Computed values

formula	symmetry	lab value	functional	cell volume per atom [Å³ per atom]
C11H11N3O	P21	-	r2SCAN+rVV10	9.1
CaMg2Au2	I4/mmm	-	DFT-r2SCAN	22.2
Mn2NiGe	F-43m	-	DFT-r2SCAN	12.9
BaYNiSe3	Cmcm	-	r2SCAN+rVV10	25.2
CsNiP3O9	R3	-	r2SCAN+U	16.1
Zr6Fe2Cu	Immm	-	DFT-r2SCAN	19.3
C10H7NS	P-1	volume = 11.19 Å³/atom (100 K, diffraction)	r2SCAN+rVV10	10.7
Cd3O2(SO4)	P-1	-	DFT-r2SCAN	14.0